Task: estimate the HSE06 hybrid DFT result for a (001) film of Y3Cu2Zn4 (slab thickness of about 8 Å, indexed in the ordered cell, Y atoms nearest the surface replaced with La).
Answer: density of states within about 0.2 eV of the Fermi level 0.777 states/eV per atom

Q: What does DFT (PBEsol) give for the (111) surface of Ni8N (space group Fm-3m) (8.2 Å film)?
A: The density of states within about 0.2 eV of the Fermi level is 1.553 states/eV per atom, the spin polarisation near the Fermi level is -42.88 % and the largest spin moment on one atom is 0.702 μB.

Q: What does HSE06 hybrid DFT give for the (10-10) face of Ag5Cu4 (space group P31m) (8.3 Å thick film) (remark: doubtful)?
A: The density of states within about 0.2 eV of the Fermi level is 0.207 states/eV per atom.

Task: estimate the r2SCAN meta-GGA result for VMn2Ga (space group Fm-3m) (remark: doubtful).
Answer: density of states within about 0.2 eV of the Fermi level 0.483 states/eV per atom, mean Fermi velocity 4.051 10⁵ m/s, spin polarisation near the Fermi level -3.95 % and largest spin moment on one atom 3.439 μB
In experiments on VMn2Ga (Fm-3m), the ordered moment is 1.28 μB (for Mn, with roughly 8% anti-site disorder, at 6 K, by neutron diffraction).

Task: estimate the v2-sregTM result for the (11-20) face of MgSc2O (space group R3m) (9.6 Å thick film).
Answer: density of states within about 0.2 eV of the Fermi level 0.940 states/eV per atom

Q: What does optB88-vdW give for the (101) face of YCoSb2 (space group P4/nmm) (7.8 Å thick film)?
A: The density of states within about 0.2 eV of the Fermi level is 0.673 states/eV per atom, the spin polarisation near the Fermi level is -2.45 % and the largest spin moment on one atom is 0.680 μB.

Task: estimate the HSE06 hybrid DFT result for the (100) face of Pt4Ni3Sn (space group I4/mmm) (9.7 Å thick film) (remark: doubtful: the cells may be in different spin or electronic states, so their differences needn't come from the stated change).
Answer: density of states within about 0.2 eV of the Fermi level 0.296 states/eV per atom, spin polarisation near the Fermi level -23.34 % and largest spin moment on one atom 1.419 μB

Q: What does DFT (PBEsol) give for the (10-10) face of Mo2CoNi2Si4 (space group P-3m1) (13.0 Å thick film)?
A: The density of states within about 0.2 eV of the Fermi level is 0.769 states/eV per atom.

Q: What does DFT-LDA give for the (100) face of CaIrGa3 (space group I4mm) (8.4 Å thick film)?
A: The density of states within about 0.2 eV of the Fermi level is 0.557 states/eV per atom.

Q: What does rVV10 give for a sheet of titanium monofluoride (space group R-3m) (layer number N = 1)?
A: The density of states within about 0.2 eV of the Fermi level is 0.363 states/eV per atom.

Task: estimate the DFT (PBEsol) result for the (110) surface of Ba2YMoO6 (space group Fm-3m) (11.8 Å film).
Answer: density of states within about 0.2 eV of the Fermi level 0.495 states/eV per atom

Q: What does DFT-LDA give for a (100) film of IrPTe (slab thickness of about 10 Å, indexed in the ordered cell, Te atoms nearest the surface replaced with S)?
A: The density of states within about 0.2 eV of the Fermi level is 0.452 states/eV per atom.

Q: What does mBEEF give for SrPd4Si4 (space group I4/m)?
A: The density of states within about 0.2 eV of the Fermi level is 0.180 states/eV per atom.

Task: estimate the r2SCAN meta-GGA result for the (100) face of La2Ni2Ga (space group Cmmm) (3.9 Å thick film).
Answer: density of states within about 0.2 eV of the Fermi level 0.718 states/eV per atom

Task: estimate the r2SCAN meta-GGA result for a (110) film of lanthanum antimonide (~15 Å thick, outermost La replaced by Lu).
Answer: density of states within about 0.2 eV of the Fermi level 0.471 states/eV per atom

Q: What does HSEsol give for the (11-20) surface of ScCu4P2 (space group R-3m) (3.9 Å film)?
A: The density of states within about 0.2 eV of the Fermi level is 0.423 states/eV per atom.